Calculated properties

C7H3F2N [P21/m], at 6 GPa by optB88-vdW → mean electron mass 3.89 electron masses
AgMnTe2 [R3m] by SCAN (remark: not the ground state) → density of states within about 0.2 eV of the Fermi level 0.343 states/eV per atom, mean Fermi velocity 5.173 10⁵ m/s, spin polarisation near the Fermi level 98.63 %, largest spin moment on one atom 3.959 μB
C4H14Br2CoN2O6 [P2_1/c] by HISS (remark: doubtful) → mean electron mass 8.29 electron masses
AuCu5 [Pmmn], -0.75% uniaxial strain along [001] by r2SCAN meta-GGA → lattice constant a 3.650 Å, lattice constant b 7.890 Å, lattice constant c 5.225 Å, density 11.36 g/cm³, mean distance to the nearest neighbour 2.538 Å, shortest distance from Au to its first shell of neighbours 2.597 Å
InBi [P4/nmm], -1.2% biaxial strain in the (100) plane by r2SCAN meta-GGA → volume 31.2 Å³ per atom [experiment: unstrained InBi (P4/nmm): volume = 29.88 Å³/atom (diffraction)]
SmSF [P4/nmm], at 12 GPa by HSE06 hybrid DFT → net moment 1.67 μB per atom
Zr3B2 [P4/mbm] by GGA-PBEsol → density of states within about 0.2 eV of the Fermi level 0.981 states/eV per atom
Rb2O8IBr [I-4m2], at 10 GPa by HSE06 hybrid DFT → lattice constant a 5.299 Å, lattice constant c 13.21 Å, density 4.528 g/cm³, mean distance to the nearest neighbour 1.837 Å, shortest distance from Rb to its first shell of neighbours 2.622 Å, longest distance from Rb to its first shell of neighbours 3.076 Å
Ba2CuP2 [Cmc2_1] by GGA-PBEsol → density of states within about 0.2 eV of the Fermi level 0.618 states/eV per atom
Ge3SiC4 [P-6m2], +1% uniaxial strain along [11-20] by evGW@r²SCAN → calculated band gap 2.21 eV
Na2AgBiS4 [P4/n], P-4 order with 33% unlike pairs by GAM (remark: doubtful: it includes the strain energy of another functional's geometry) → energy relative to the I-4 order 125.0 meV/atom
Ti4Ni5Ga [P4/mmm] by GGA-PBEsol → density of states within about 0.2 eV of the Fermi level 1.214 states/eV per atom
La2Cr2CSi2 [I4/mmm] by HSE06 hybrid DFT → lowest optical phonon at the zone centre (negative if imaginary) 101.8 cm⁻¹
Fe3Ni7 [C2/m], +4.5% biaxial strain in the (001) plane, other dimensions held by GGA-PBEsol → spin polarisation near the Fermi level -63.50 %, largest spin moment on one atom 2.957 μB, energy relative to the unstrained cell 60.08 meV/atom, mean in-plane stress, positive in tension 17.83 GPa
Co6Sn5Al [Cmmm], spins ferromagnetic by r2SCAN meta-GGA → net moment 0.44 μB per atom
C3H5P3O8 [Cmc21] by G0W0+BSE → binding energy of the lowest direct exciton 3.195 eV, energy of the lowest bright exciton 6.491 eV, refractive index at 589 nm with excitons 1.640
TiIr2Ga [I4/mmm], -3% uniaxial strain along [001] by PBEsol+DMFT → largest lasting moment of a d shell in the paramagnet 0.000 μB, largest instantaneous moment of a d shell 1.500 μB, mass enhancement of the quasiparticles 1.042
FePt4Zn [P4/mmm], -1.5% biaxial strain in the (001) plane by GGA-PBEsol → calculated band gap 0.00 eV
Ba2Ca2SbBiSe [I4mm] by MS1 → calculated band gap 0.72 eV
LaPd4Al3 [R-3m] by r2SCAN meta-GGA → density of states within about 0.2 eV of the Fermi level 0.453 states/eV per atom
BN [P-6m2], +1% uniaxial strain along [1-100] by r²SCAN+rVV10 (remark: doubtful) → hole mass (harmonic mean over directions) 1.351 m_e
Y2S2Se [R-3m] by optB88-vdW → volume 26.4 Å³ per atom
Sr2TiRuO6 [P4/mmm], P4/mmm order with 67% unlike pairs by r2SCAN meta-GGA → density 5.839 g/cm³, mean distance to the nearest neighbour 2.101 Å
Zn6SnS3Se4 [Cm] by GGA-PBEsol → mean distance from the Zn site to its 6 nearest neighbours 2.773 Å